Simulation summary

- ordered Ga₀.₇₅Al₀.₂₅P (Amm2, orthorhombic): r2SCAN meta-GGA theoretical widest band gap in the vicinity of the Fermi level 1.880 eV, theoretical E_LUMO − E_HOMO 1.880 eV
- wurtzite magnesium telluride (112̄0) surface (P6₃mc, hexagonal), thickness t = 13.8 Å: r2SCAN meta-GGA conduction band minimum below the vacuum level 2.88 eV
- ordered Mo₀.₅W₀.₅Te₂, nanosheet: DFT (PBE) N(E) within ~0.4 eV of EF 0.258 states/eV per atom, mixing energy relative to isostructural MoTe₂ and WTe₂ sheets -0.322 meV/atom
- face-centered cubic platinum: EAM (force field) volume 15.7 Å³ per atom; vs observed: volume 15.09 Å³/atom (diffraction)